Simulation summary

Formula	Space group	Case	Functional	Remark	Result	expt.
AlIn5As6	Cm	-1% uniaxial strain along [010]	PBEsol	-	lattice constant a 7.388 Å; unit-cell parameter b 12.62 Å; c 7.388 Å; calculated density 5.381 g/cm3; mean nearest-neighbor separation 2.554 Å; min. In–1NN distance 2.606 Å	-
tetragonal Br$_{3}$CsPb	I4/mcm	-	PBE	-	mean atomic volume 42.0 Å^3/atom	Br3CsPb (Pnma): volume = 39.83 Å³/atom (diffraction)
TiO2	P3121	-0.8% uniaxial strain along [1-100]	GFN1-xTB (tight binding)	-	mean atomic volume 17.0 Å^3/atom	unstrained TiO2 (P42/mnm): volume = 10.38 Å³/atom (diffraction)
monoclinic C$_{2}$Ge$_{2}$PbSi$_{3}$	Cm	+1% biaxial strain in the (001) plane	RPBE	-	D(E) averaged from about 0.2 eV below to about 0.2 eV above E$_{F}$ 0.261 states/eV per atom	-
rhombohedral As$_{2}$B$_{5}$P$_{3}$	R3m	+3% biaxial strain in the (0001) plane, other dimensions held	MACE-MPA-0 (machine-learned potential)	-	elastic strain energy 27.26 meV atom⁻¹; average in-plane stress (tensile positive) 10.78 GPa	-
high-temperature clinoenstatite (MgO$_{3}$Si)	-	at 2.5 GPa	r2SCAN	-	calculated density 3.171 g/cm3; mean nearest-neighbor separation 1.689 Å; minimum distance from Mg to any other atom 1.987 Å	MgO3Si (enstatite, Pbca) at ambient pressure: density = 3.21 g/cm³ (specific gravity)
GeBiSbTe4	#12	-2% biaxial strain in the (001) plane	PBE	-	elastic strain energy 5.770 meV atom⁻¹; average in-plane stress (tensile positive) -1.221 GPa	-
rhombohedral CHfNNb	R3m	-	PBEsol	-	lattice constant a 3.164 Å; c 15.57 Å; calculated density 10.97 g/cm3; mean nearest-neighbor separation 2.227 Å; min. C–1NN distance 2.207 Å; longest C–neighbour distance in the first coordination sphere 2.239 Å	-
Ru2Si3	Pbcn	+3.6% shear strain between [001] and [100]	SevenNet-0+D3(BJ) (machine-learned potential)	-	elastic strain energy 3.416 meV atom⁻¹; tangential stress 2.237 GPa	-
rhombohedral As$_{3}$CsHgO$_{6}$	R3	-	r2SCAN	-	calculated density 4.920 g/cm3; mean nearest-neighbor separation 1.905 Å; c 7.964 Å	-
monoclinic AgCu$_{2}$Ge	Pm	on the lattice of AgCu2Sn	r2SCAN	-	mean nearest-neighbor separation 2.618 Å; ⟨d$_{NN}$⟩ (Ge site, 12-fold coordination) 2.833 Å	-
Ce	Fm-3m	started as fcc	LDA	-	D(E) averaged from about 0.4 eV below to about 0.4 eV above E$_{F}$ 2.628 states/eV per atom	-
monoclinic N$_{2}$ScY	C2/m	C2/m order	PBEsol	-	lattice constant a 10.95 Å; unit-cell parameter b 3.305 Å; c 5.740 Å; calculated density 5.258 g/cm3; mean nearest-neighbor separation 2.285 Å	-
trigonal Cu$_{2}$InO$_{4}$Sc	P$\bar{3}$m1	-	LDA	-	lattice constant a 3.210 Å; c 11.31 Å; calculated density 5.770 g/cm3; mean nearest-neighbor separation 1.876 Å	-
hexagonal NV	P6$_{3}$/mmc	+1% biaxial strain in the (0001) plane	PBE	-	lattice constant a 2.778 Å; c 10.55 Å; calculated density 6.115 g/cm3; mean nearest-neighbor separation 2.073 Å; min. V–1NN distance 2.070 Å; longest V–neighbour distance in the first coordination sphere 2.084 Å	unstrained NV (NaCl type, Fm-3m): density = 6.102 g/cm³ (X-ray density)
tetragonal As$_{2}$Ga$_{2}$InP	I$\bar{4}$m2	-	PBEsol	-	calculated density 5.125 g/cm3; mean nearest-neighbor separation 2.451 Å; lattice constant a 4.037 Å; c 17.30 Å; ⟨d$_{NN}$⟩ (In site, 4-fold coordination) 2.595 Å	-
tetragonal Ge$_{3}$Si$_{2}$Sn	I$\bar{4}$m2	-	PBE	-	computed energy band gap 0.21 eV	-
trigonal As$_{2}$MgSn	P3m1	-	LDA	-	D(E) averaged from about 0.2 eV below to about 0.2 eV above E$_{F}$ 0.090 states/eV per atom	-
SnGeSi2O8	P3	at 8 GPa	r2SCAN+D3(BJ)	-	electron effective mass m* 0.54 m₀	-
orthorhombic AlCo	Pmm2	started as Pmm2	LDA	doubtful: it includes the strain energy of another functional's geometry	formation energy per atom -0.30 eV per atom	AlCo (ξ): formation enthalpy = -110 kJ/mol
cubic AlN	Fm$\bar{3}$m	+1.6% biaxial strain in the (111) plane	r2SCAN	-	lowest optical phonon frequency at Γ (imaginary shown as negative) 434.0 cm-1	-
tetragonal ordered CdS$_{0.5}$Se$_{0.5}$	P$\bar{4}$m2	-3% biaxial strain in the (001) plane	HSE06@PBE	-	computed energy band gap 1.57 eV	-
rhombohedral GaInO$_{3}$	R$\bar{3}$	-	PBEsol	doubtful: it includes the strain energy of another functional's geometry	formation energy per atom -1.76 eV per atom	-
InGa4AlN6	Cm	-1% biaxial strain in the (010) plane	PBEsol	-	lattice constant a 11.78 Å; unit-cell parameter b 3.244 Å; c 7.611 Å; calculated density 5.975 g/cm3; mean nearest-neighbor separation 1.932 Å; min. Ga–1NN distance 1.911 Å	-
Sc4HfZrO10	Amm2	-1% biaxial strain in the (001) plane	PBEsol	-	longest Sc–neighbour distance in the first coordination sphere 2.269 Å; ε$_{zz}$ (z normal to the (001) plane) 0.842 %	-
Ni4AgCuSn2	R-3m	+0.8% biaxial strain in the (0001) plane	PBE	-	D(E) averaged from about 0.2 eV below to about 0.2 eV above E$_{F}$ 0.567 states/eV per atom; elastic strain energy 1.480 meV atom⁻¹; average in-plane stress (tensile positive) 2.073 GPa	-
trigonal ordered In$_{0.5}$Ga$_{0.5}$P	P3m1	-	PET-OMat-S+D3(BJ) (machine-learned potential)	-	mean atomic volume 22.8 Å^3/atom	-
hexagonal IrSi	P6$_{3}$mc	-	PET-OMAD-S (machine-learned potential)	-	mean atomic volume 18.6 Å^3/atom	IrSi (Pnma): volume = 13.99 Å³/atom (diffraction)
Ta2O5	Cm	+3% uniaxial strain along [001]	HSE06@PBE	-	computed energy band gap 4.82 eV	unstrained Ta2O5 (phase not stated): band gap = 3.9 eV
SiC	R-3m	-	LDA	without LO-TO splitting	ω$_{max}$(Γ) 922 cm-1	SiC (3C (zinc blende), F-43m): highest zone-centre phonon = 797.5 cm⁻¹ (292 K, FTIR reflectance)
Mg4TeO7	F-43m	-	MACE-MPA-0 (machine-learned potential)	-	mean atomic volume 13.7 Å^3/atom	-
monoclinic Al$_{22}$Eu$_{3}$La$_{3}$	Cm	-	PBE+U	-	mean atomic volume 21.2 Å^3/atom	-